compound & space group & case & method & theoretical band gap [eV] & expt. \\
\hline
delafossite AgAlO2 & R-3m & -1.5% uniaxial strain along [1-100] & HSE06 hybrid DFT & 2.74 & unstrained AgAlO2 (3-layer polytype, R-3m): band gap = 3.2 eV (powder, diffuse reflectance) \\
InSc$_{2}$Zr & P4/mmm, #123 & - & HSE12s+SOC & 0.00 & - \\
SnPb$_{2}$O$_{4}$ & P1, #1 & +1.5% biaxial strain in the (001) plane & HSE06 hybrid DFT & 2.78 & - \\
TiNbRu$_{2}$ & P4/mmm, #123 & +1.2% shear strain between [100] and [001] & HSE06 hybrid DFT & 0.00 & - \\